First-principles data

| crystal | space group | case | functional | remark | result | measured |
|---|---|---|---|---|---|---|
| AlAuLaMg (110) surface | F-43m | film thickness 10.2 Å | optB88-vdW | doubtful: it includes the strain energy of another functional's geometry | surface energy 0.93 J/m2 | - |
| CuPt-ordered InP0.5As0.5 | R3m | Mg_In center (next to 1 As and 3 P), 1/14 substitution | PBEsol | - | computed widest gap near the Fermi level 0.220 eV; computed gap between filled and empty levels 0.000 eV | - |
| AlGa5As6 | P3m1 | Zn_Ga center (site 3 of 5), 1/20 substitution | PBEsol | - | substitution energy 0.68 eV | - |
| rutile CrO2 (100) surface | - | film thickness 4.4 Å | PBE | - | work function 5.64 eV | - |
| InAlP2 | P-4m2 | (100) surface, 10.0 Å film | LDA | doubtful: it includes the strain energy of another functional's geometry | surface energy 0.92 J/m2 | - |
| ordered Ge0.5Si0.5O2 | P2/c | - | HSE03 | - | computed smallest direct gap 4.467 eV | - |
| Sr2MgWO6 | I4/m | neutral W-on-Mg antisite, 40-atom cell | HSE06 | doubtful: the moment doesn't fit the electron count, so bands are partly filled on this k-mesh | computed widest gap near the Fermi level 2.971 eV; computed gap between filled and empty levels 0.000 eV; net spin moment of the cell 1.5 μB; largest spin moment on one atom 0.722 μB | undoped Sr2MgWO6 (I4/m): optical gap 3.6 eV (at room temperature, from the onset of optical absorption) |
| rutile SnO2 (100) surface | P42/mnm | film thickness 4.8 Å | LDA | doubtful: it includes the strain energy of another functional's geometry | surface energy 1.57 J/m2 | - |
| RuOs3GeSn3 | P1 | - | AM05 | - | volume 16.4 Å³/atom | - |
| ZrSe2 (100) surface | P21/c | film thickness 19.2 Å | HSE06 | - | computed smallest direct gap 0.914 eV | bulk ZrSe2 (P-3m1): smallest direct gap 1.61 eV |
| VTa2N3 | P3 | v_V⁰ center (6-fold site), 36-atom simulation cell, with respect to the elemental phases | PET-OMAD-S (machine-learned potential) | - | defect formation energy 3.42 eV | - |
| Ga5InP6 | Cm | V_P⁰ center (site 4 of 4), 36-atom simulation cell, with respect to the elemental phases | PET-OMat-S (machine-learned potential) | - | defect formation energy 3.24 eV | - |